DFT results

Zn2Cr2O7 (C2/c, no. 15); HSE06; calculated least direct gap 1.61 eV
La2(CN2)3 (R-3c, no. 167); HSE06; calculated least direct gap 5.00 eV; calculated band gap with spin-orbit coupling 4.95 eV
BaSnO3 (Pnma, no. 62); HSE06; calculated least direct gap 4.12 eV; calculated band gap with spin-orbit coupling 4.00 eV; calculated least direct gap with spin-orbit coupling 4.12 eV; vs experimental value: BaSnO3 (cubic perovskite, Pm-3m): smallest direct gap = 3.57 eV (single crystal, 300 K, STEM-EELS); BaSnO3 (perovskite, Pm-3m): band gap = 3.1 eV
ZnIBr2 (P1, no. 1); HSE06; calculated least direct gap 2.90 eV; calculated band gap with spin-orbit coupling 2.66 eV; calculated least direct gap with spin-orbit coupling 2.68 eV
NaLa2BiO6 (P21/c); r2SCAN; calculated least direct gap 3.18 eV; calculated band gap with spin-orbit coupling 2.95 eV
PbS2 (I4/mcm, no. 140); HSE06; calculated least direct gap 1.37 eV; calculated band gap with spin-orbit coupling 0.25 eV; calculated least direct gap with spin-orbit coupling 1.12 eV
In2Nb3F9 (C2/m); HSE06; calculated least direct gap 2.06 eV; calculated band gap with spin-orbit coupling 2.01 eV
Gd3Sb5O12 (I-43m, no. 217); HSE06; calculated least direct gap 4.27 eV; calculated band gap with spin-orbit coupling 4.23 eV
RbV2AsO8 (P-3, no. 147); HSE06; calculated least direct gap 4.30 eV; calculated band gap with spin-orbit coupling 4.20 eV
chursinite (Hg3AsO4); r2SCAN; calculated least direct gap 1.48 eV; calculated band gap with spin-orbit coupling 1.09 eV
RaAg2O4 (I4_1/a, no. 88); HSE06; calculated least direct gap 2.45 eV; calculated band gap with spin-orbit coupling 2.31 eV; calculated least direct gap with spin-orbit coupling 2.34 eV
Rb2UHfO6 (Fm-3m, no. 225); HSE06; calculated least direct gap 3.73 eV; calculated band gap with spin-orbit coupling 3.41 eV; calculated least direct gap with spin-orbit coupling 3.47 eV